DFT results

Formula & Symmetry & System & experimental value & Method & Remark & Result \\
\hline
Cr₅MgTe₈ & F4̄3m, #216 & - & - & PBEsol & - & volume 26 Å³ per atom \\
SnHf₂ & I4/mmm, #139 & biaxially strained by +3% in the (001) plane, cell otherwise fixed & - & r2SCAN+SOC & - & mean Fermi velocity 3.382 10⁵ m/s; energy relative to the unstrained cell 31.70 meV/atom; mean in-plane stress, positive in tension 7.321 GPa \\
Au₅PtRhFe & Pmm2, #25 & - & - & PBEsol & - & longitudinal speed of sound in a polycrystal 3.732 km/s; transverse speed of sound in a polycrystal 1.508 km/s; elastic Debye temperature 202.7 K \\
Nb₂NiSr₃O₉ & P3̄m1, #164 & - & - & PBEsol+DMFT & - & largest lasting moment of a d shell in the paramagnet 1.838 μB; largest instantaneous moment of a d shell 1.891 μB \\
MgPb₂STeSe & Cm, #8 & - & - & PBEsol & - & theoretical smallest direct gap 0.378 eV \\
θ-TaN & P6̄m2, #187 & - & TaN (phase not stated): formation enthalpy = -1.31 eV/atom (298 K) & TPSS & - & formation energy -1.2 eV per atom \\
Al₂CoTeO₈ & Cmmm, #65 & - & - & HSE06 & - & largest spin moment on one atom 0.792 μB \\
A15 PtV₃ & - & external pressure of 4.5 GPa & PtV3 (Pm-3n) at ambient pressure: a = 4.814 Å (diffraction) & r²SCAN & - & lattice constant a 4.759 Å; density 10.72 g/cm³; mean distance to the nearest neighbour 2.450 Å; shortest distance from Pt to its first shell of neighbours 2.660 Å; longest distance from Pt to its first shell of neighbours 2.660 Å; change in volume -1.820 % \\
Al₃NiY & Pnma, #62 & uniaxial [010] strain of +0.75% & Al3NiY (Pnma): a = 8.153 Å (polycrystal, X-ray powder diffraction, on the paper's own axes) & r²SCAN & - & lattice constant a 8.106 Å; lattice constant b 4.056 Å; lattice constant c 10.58 Å; density 4.365 g/cm³; mean distance to the nearest neighbour 2.523 Å; shortest distance from Y to its first shell of neighbours 3.022 Å \\
ZnCd₂S₂Te & P3m1, #156 & uniaxial [11̄00] strain of +0.75% & - & Stillinger-Weber (force field) & - & volume 26 Å³ per atom \\
PbHgLa & P6₃mc, #186 & with the lattice vectors of EuHgPb & - & PBEsol & - & mean distance to the nearest neighbour 3.033 Å; mean distance from the La site to its 14 nearest neighbours 3.536 Å \\
BiRuNaSbO₆ & R3, #146 & (0001) plane strained biaxially by +2.4% & - & r²SCAN & - & density of states within about 0.2 eV of the Fermi level 0.436 states/eV per atom; spin polarisation near the Fermi level -100 %; largest spin moment on one atom 0.832 μB; mean in-plane stress, positive in tension 5.891 GPa \\
VNbCs₂S₄ & P6̄m2, #187 & - & - & PBEsol & - & density 5.319 g/cm³; mean distance to the nearest neighbour 2.673 Å; lattice constant a 3.434 Å; lattice constant c 16.45 Å; mean distance from the Cs site to its 6 nearest neighbours 3.312 Å \\
InRu₂Ta & Fm3̄m, #225 & [110]–[001] shear strain: +4.5% & - & HSE06 & doubtful: the average over energy may be far from the value at the Fermi level itself, and can even change the other way & density of states within about 0.2 eV of the Fermi level 0.024 states/eV per atom \\
Lu5FeAg4 & P4/mmm & on the lattice of Sc5FeAg4 & - & HSE06 & - & density of states within about 0.2 eV of the Fermi level 0.420 states/eV per atom \\
MnCaSb₂ & P4/nmm, #129 & - & - & TASK & - & magnetic moment 0.0 μB per atom \\
C₂₀H₂₀F₆O₄PS₁₂ & P1̄, #2 & external pressure of 6 GPa & C20H20F6O4PS12 (P-1) at ambient pressure: volume = 12.20 Å³/atom (293 K, diffraction) & HSE06+D3(BJ) & - & volume 9 Å³ per atom \\
Ca2AsI & P3m1 & +1.12% shear strain between [0001] and [1-100] & - & r2SCAN+SOC & doubtful & hole mass (harmonic mean over directions) 1.058 m_e \\
alpha-PdTi & - & uniaxial [001] strain of +0.5% & - & rev-vdW-DF2 & - & density of states within about 0.2 eV of the Fermi level 1.144 states/eV per atom; mean Fermi velocity 2.997 10⁵ m/s \\
La3FeAl2O9 & Cmmm & -1.6% uniaxial strain along [010] & - & r²SCAN & - & volume 11 Å³ per atom \\
CaSrO₂ & P3̄m1, #164 & - & - & HSE06 & - & theoretical smallest direct gap 4.790 eV \\
TaAs & I4₁md, #109 & [110]–[001] shear strain: +1.8% & - & r²SCAN & - & theoretical band gap 0.0 eV \\
NbTaSi₃C₅ & P3m1, #156 & uniaxial [11̄00] strain of +2% & - & r²SCAN & - & lattice constant a 3.231 Å; lattice constant c 13.51 Å; density 5.755 g/cm³; mean distance to the nearest neighbour 1.941 Å; shortest distance from C to its first shell of neighbours 1.894 Å; longest distance from C to its first shell of neighbours 2.146 Å \\
Co₈AgNiPt₂ & P2/m, #10 & uniaxial [010] strain of +2% & - & r²SCAN & - & volume 12 Å³ per atom \\